First-principles data

## YSc2InN4 in Cmmm, biaxial ε_∥ = +1%, (001) plane
revTPSS results
atomic volume: 12.9 A^3/atom

## HfZrTiS6 in P3m1
vdW-DF3-opt2 results
atomic volume: 21.0 A^3/atom

## Sc3Pt2Al in Immm
HSE results
formation enthalpy: -1.15 eV per atom

## BeCd3Te4 in I-42m
MS1 results
formation enthalpy: -0.44 eV per atom

## Sn2GeSi7 in R3m
MACE-MPA-0 (machine-learned potential) results
bulk elastic modulus: 75 GPa

## In3GaAl2N6 in P3m1
GGA-PBEsol results
atomic volume: 13.1 A^3/atom

## HfPtCu4 in F-43m
GGA-PBEsol results
remark: without LO-TO splitting
highest-frequency Γ mode without LO–TO splitting: 362 cm⁻¹

## beta-TeO3
r2SCAN+rVV10 results
atomic volume: 11.3 A^3/atom
lab value: volume = 11.35 Å³/atom (diffraction)

## BaRhCu2 in R3m
PET-MAD-S 1.6 (machine-learned potential) results
lowest optical phonon frequency at Γ (imaginary shown as negative): 48.77 cm⁻¹

## InGaAl2N4 in P-42m, under biaxial strain of +2% in the (001) plane, other dimensions fixed
DSH results
theoretical min. direct gap: 3.216 eV

## TaNb2Pd3 in P4/mmm
SG4 results
DOS near E_F (about ±0.2 eV): 0.807 states/eV per atom

## Li2HfI6 in P-31m
PET-OMAD-S+D3(BJ) (machine-learned potential) results
formation enthalpy: -1.40 eV per atom

## Sr2MgZnN in P4/mmm
LDA results
DOS near E_F (about ±0.2 eV): 0.627 states/eV per atom

## Sc6Sn2O in P-3m1
HSE results
theoretical energy band gap: 0.00 eV

## RbLaIn2Cl6 in R3, +1.6% biaxial strain in the (10-10) plane
r²SCAN results
remark: without LO-TO splitting
highest-frequency Γ mode without LO–TO splitting: 243 cm⁻¹

## VRhSb in F-43m, 2.5 GPa
PBEsol+DMFT results
maximum long-time d-shell magnetic moment in the paramagnetic phase: 1.191 Bohr magnetons
max. instantaneous d moment: 2.213 Bohr magnetons
quasiparticle mass enhancement 1/Z: 2.103

## Mo2NbSb in P4_2/mmc
GGA-PBEsol results
bulk elastic modulus: 222 GPa

## Cd3ZnS2Te2 in Pmm2
r²SCAN results
m_e*: 0.12 m_e

## Cs2KCuF6 in Fm-3m, under biaxial strain of -2.4% in the (111) plane, other dimensions fixed
r2SCAN+rVV10 results
magnetization M: 0.20 μB/atom

## HfNbRuZn in I4/mmm
PET-OMAD-S (machine-learned potential) results
bulk elastic modulus: 161 GPa

## CsRbLi2Zn2S4 in C2
r2SCAN+SOC results
m_e*: 0.31 m_e

## CoPdZn10 in C2/m
GGA-PBEsol results
theoretical energy band gap: 0.00 eV

## Cu5Al in F-43m
LDA results
atomic volume: 11.9 A^3/atom

## Sc3Se2S2 in C2/m, biaxial ε_∥ = +1%, (001) plane
r²SCAN results
DOS near E_F (about ±0.2 eV): 0.301 states/eV per atom
elastic strain energy: 2.051 meV per atom
average in-plane stress (σ_xx + σ_yy)/2 (tensile > 0): 1.491 GPa

## V5Pd in P4/mmm
HSE results
theoretical energy band gap: 0.00 eV

## AgPF4 in P4/mmm
SevenNet-l3i5 (machine-learned potential) results
atomic volume: 12.9 A^3/atom

## Sn3Si6C in Imm2, at 2 GPa
r²SCAN results
remark: without LO-TO splitting
highest-frequency Γ mode without LO–TO splitting: 505 cm⁻¹

## Cs2CaH2F2 in I4/mmm
optB88-vdW results
Debye characteristic temperature from elastic data: 230.8 K

## Mg2AsPS6 in R3
HSE06+D3(BJ) results
theoretical min. direct gap: 3.477 eV
harmonic average of the effective mass of holes over crystal directions: 0.936 m_e
G_VRH: 23.72 GPa
E_Hill: 58.09 GPa
single-crystal elastic constant C11: 117.5 GPa
single-crystal elastic constant C12: 26.71 GPa

## MgAl2SnO6 in P-3m1, in the MgGa2SnO6 lattice
DD-RSH-CAM+SOC results
theoretical min. direct gap: 2.944 eV

## Ta2TiW5 in Pmm2
r²SCAN results
atomic volume: 16.7 A^3/atom

## AcCuF6 in C2/m, 7.5 GPa
r²SCAN results
maximum zone-centre phonon frequency ω_max of the modelled cell: 621.6 cm⁻¹
largest atomic spin magnetic moment: 1.235 Bohr magnetons